monoclinic Sr₄Te₂BrCl₃ (Cm) by r²SCAN → lattice constant a 18.39 Å, lattice constant b 4.825 Å, lattice constant c 8.365 Å, density 3.977 g/cm³, mean distance to the nearest neighbour 3.055 Å, β of the conventional cell 117.0 °
BiSBr (P21/m), -0.8% biaxial strain in the (100) plane by HSE06+D3 → lattice constant a 6.259 Å, lattice constant b 4.060 Å, lattice constant c 7.317 Å, density 5.734 g/cm³, mean distance to the nearest neighbour 2.753 Å, shortest distance from S to its first shell of neighbours 2.621 Å; vs expt.: unstrained BiSBr (Pnma): density = 6.83 g/cm³ (298 K, X-ray)
tetragonal AuAsO₄ (I4̄) by HSE → lattice constant a 6.048 Å, lattice constant c 4.559 Å, density 6.689 g/cm³, mean distance to the nearest neighbour 1.750 Å
Lu3CuO6 (P-1), +2% uniaxial strain along [100] by HSE → lattice constant a 3.542 Å, lattice constant b 5.304 Å, lattice constant c 6.749 Å, density 9.184 g/cm³, mean distance to the nearest neighbour 2.006 Å, shortest distance from O to its first shell of neighbours 1.823 Å
rhombohedral CaBiO₃ (R3), at 5 GPa by r²SCAN → lattice constant a 5.826 Å, lattice constant c 14.41 Å, density 6.989 g/cm³, mean distance to the nearest neighbour 2.156 Å, shortest distance from O to its first shell of neighbours 2.060 Å, longest distance from O to its first shell of neighbours 2.313 Å
hexagonal FrMnCl₃ (P6₃/mmc) by HSE (remark: not the ground state) → lattice constant a 7.531 Å, lattice constant c 6.334 Å, density 4.103 g/cm³, mean distance to the nearest neighbour 2.792 Å, mean distance from Cl to its 2 nearest neighbours 2.548 Å
tetragonal NiCu₂ (I4/mmm), -0.8% uniaxial strain along [110] by r²SCAN → lattice constant a 2.492 Å, lattice constant c 10.65 Å, density 9.329 g/cm³, mean distance to the nearest neighbour 2.478 Å, shortest distance from Cu to its first shell of neighbours 2.478 Å, longest distance from Cu to its first shell of neighbours 2.540 Å
beta-disilver selenide by r²SCAN → lattice constant a 4.449 Å, lattice constant b 7.067 Å, lattice constant c 7.674 Å, density 8.112 g/cm³, mean distance to the nearest neighbour 2.657 Å; vs expt.: a = 4.333, b = 7.062, c = 7.764 Å (diffraction, on the paper's own axes), density = 8.2 g/cm³ (orthorhombic)
cubic PtAlSn (F4̄3m) by r²SCAN → lattice constant a 6.166 Å, density 9.656 g/cm³, mean distance to the nearest neighbour 2.670 Å
orthorhombic MgCdInBi (Pmmm), -2.4% uniaxial strain along [001] by r²SCAN → lattice constant a 4.352 Å, lattice constant b 4.491 Å, lattice constant c 5.156 Å, density 7.589 g/cm³, mean distance to the nearest neighbour 3.127 Å, shortest distance from Cd to its first shell of neighbours 3.127 Å
Sn4S3SeTe4 (P3m1) by rVV10 → lattice constant a 4.003 Å, lattice constant c 24.62 Å, density 5.640 g/cm³, mean distance to the nearest neighbour 2.828 Å
orthorhombic MgPb₂S₂Se (Immm) by r²SCAN → lattice constant a 4.042 Å, lattice constant b 5.852 Å, lattice constant c 12.46 Å, density 6.554 g/cm³, mean distance to the nearest neighbour 2.812 Å
tetragonal MgZr₂Rh (P4mm) by r²SCAN → lattice constant a 3.252 Å, lattice constant c 7.439 Å, density 6.535 g/cm³, mean distance to the nearest neighbour 2.851 Å
trigonal Al₃NPAs (P3m1) by r²SCAN → lattice constant a 3.663 Å, lattice constant c 18.18 Å, density 3.158 g/cm³, mean distance to the nearest neighbour 2.153 Å, shortest distance from N to its first shell of neighbours 1.887 Å, longest distance from N to its first shell of neighbours 1.888 Å
scheelite-type calcium molybdenum oxide by r²SCAN → lattice constant a 5.236 Å, lattice constant c 11.39 Å, density 4.253 g/cm³, mean distance to the nearest neighbour 1.891 Å, mean distance from Ca to its 8 nearest neighbours 2.458 Å; vs expt.: a = 5.23, c = 11.44 Å, density = 4.255 g/cm³ (tetragonal 4/m, single crystal)
orthorhombic bismuth indate (Pna2₁), +1% biaxial strain in the (010) plane by HSE → lattice constant a 5.995 Å, lattice constant b 5.561 Å, lattice constant c 8.606 Å, density 8.606 g/cm³, mean distance to the nearest neighbour 2.143 Å, shortest distance from Bi to its first shell of neighbours 2.140 Å; vs expt.: BiInO3 (Pna21): a = 5.955, b = 5.602, c = 8.386 Å (diffraction, on the paper's own axes)
3R-ZrCl2 (R3m) by HSE06+D3 → lattice constant a 3.372 Å, lattice constant c 19.79 Å, density 4.146 g/cm³, mean distance to the nearest neighbour 2.585 Å, mean distance from Zr to its 6 nearest neighbours 2.585 Å; vs expt.: a = 3.382, c = 19.378 Å (3-layer polytype, single crystal, single-crystal X-ray diffraction)
tetragonal KAgO (P4/nmm) by r²SCAN → lattice constant a 3.859 Å, lattice constant c 6.881 Å, density 5.281 g/cm³, mean distance to the nearest neighbour 2.606 Å, mean distance from Ag to its 4 nearest neighbours 2.531 Å; vs expt.: KAgO (tetragonal, I-4): density = 4.01 g/cm³ (directly measured density)
tetragonal Co₂RuSi₂ (I4/mmm), -1% biaxial strain in the (001) plane by r²SCAN → lattice constant a 3.446 Å, lattice constant c 10.12 Å, density 7.605 g/cm³, mean distance to the nearest neighbour 2.300 Å, shortest distance from Co to its first shell of neighbours 2.201 Å, longest distance from Co to its first shell of neighbours 2.437 Å
Hf3PtS3Se5 (P3m1), +1% biaxial strain in the (0001) plane by r2SCAN+rVV10 → lattice constant a 3.724 Å, lattice constant c 23.47 Å, density 7.197 g/cm³, mean distance to the nearest neighbour 2.577 Å, shortest distance from Se to its first shell of neighbours 2.501 Å, longest distance from Se to its first shell of neighbours 2.678 Å
monoclinic Rb₂KTlI₄ (P2/m), -2.4% uniaxial strain along [100] by r²SCAN → lattice constant a 8.650 Å, lattice constant b 5.149 Å, lattice constant c 8.975 Å, density 4.066 g/cm³, mean distance to the nearest neighbour 3.574 Å, shortest distance from Tl to its first shell of neighbours 3.547 Å
Na2ScO6I (R-3) by HSE → lattice constant a 5.472 Å, lattice constant c 13.44 Å, density 4.485 g/cm³, mean distance to the nearest neighbour 1.983 Å
monoclinic Ge₃Si₆C (Cm), +1.5% uniaxial strain along [001] by r²SCAN → lattice constant a 12.49 Å, lattice constant b 3.748 Å, lattice constant c 9.360 Å, density 3.484 g/cm³, mean distance to the nearest neighbour 2.226 Å, shortest distance from C to its first shell of neighbours 2.023 Å
AlSb (P42/mnm) by r²SCAN → lattice constant a 7.528 Å, lattice constant c 4.386 Å, density 3.975 g/cm³, mean distance to the nearest neighbour 2.663 Å, shortest distance from Al to its first shell of neighbours 2.663 Å, longest distance from Al to its first shell of neighbours 2.697 Å; vs expt.: AlSb (sphalerite, F-43m): density = 4.218 g/cm³
B6O (R-3m), at 2 GPa by r²SCAN → lattice constant a 5.364 Å, lattice constant c 12.23 Å, density 2.642 g/cm³, mean distance to the nearest neighbour 1.572 Å, shortest distance from O to its first shell of neighbours 1.488 Å, longest distance from O to its first shell of neighbours 1.488 Å; vs expt.: B6O (B4C type, R-3m) at ambient pressure: density = 2.65 g/cm³ (powder, calculated from cell for B12O2, X-ray density); B6O (R-3m) at ambient pressure: a = 5.374, c = 12.331 Å (diffraction)
Cu2CrS4 (P-42m), +2% biaxial strain in the (001) plane by r2SCAN+rVV10 → lattice constant a 5.311 Å, lattice constant c 5.069 Å, density 3.569 g/cm³, mean distance to the nearest neighbour 2.167 Å, shortest distance from Cr to its first shell of neighbours 2.126 Å, longest distance from Cr to its first shell of neighbours 2.126 Å
tetragonal Fe₂CoPtNi₂ (P4mm), -1.6% biaxial strain in the (110) plane by r²SCAN → lattice constant a 2.606 Å, lattice constant c 10.52 Å, density 11.23 g/cm³, mean distance to the nearest neighbour 2.488 Å, shortest distance from Fe to its first shell of neighbours 2.459 Å, longest distance from Fe to its first shell of neighbours 2.606 Å
monoclinic Ag₂HgSiSe₃Te (Cm) by r²SCAN → lattice constant a 8.532 Å, lattice constant b 8.375 Å, lattice constant c 7.359 Å, density 6.188 g/cm³, mean distance to the nearest neighbour 2.462 Å, β of the conventional cell 124.4 °
La2Pd2Sn (Immm) by r²SCAN → lattice constant a 4.734 Å, lattice constant b 6.021 Å, lattice constant c 8.577 Å, density 8.277 g/cm³, mean distance to the nearest neighbour 2.880 Å
tetragonal ZrRh₂Cu (P4/mmm) by r²SCAN → lattice constant a 4.010 Å, lattice constant c 3.671 Å, density 10.14 g/cm³, mean distance to the nearest neighbour 2.718 Å
anatase titanium(IV) oxide (I4₁/amd), +1% uniaxial strain along [110] by r²SCAN → lattice constant a 3.798 Å, lattice constant c 9.551 Å, density 3.852 g/cm³, mean distance to the nearest neighbour 1.941 Å, shortest distance from O to its first shell of neighbours 1.941 Å, longest distance from O to its first shell of neighbours 1.985 Å; vs expt.: unstrained TiO2 (anatase, I41/amd): a = 3.78, c = 9.51 Å (300 K), density = 3.9 g/cm³
AlB3P2Sb2 (Cmm2) by r²SCAN → lattice constant a 7.172 Å, lattice constant b 7.323 Å, lattice constant c 5.192 Å, density 4.444 g/cm³, mean distance to the nearest neighbour 2.151 Å